Benchmark for perovskite LaInO3

Static dielectric constant
- calculated, DFT-r2SCAN: 24.6
- calculated, r2SCANh: 23.6
- calculated, DFT-PBEsol: 26.31
- measured: 23.7 (orthorhombic perovskite, single crystal)
- measured: 39 (perovskite)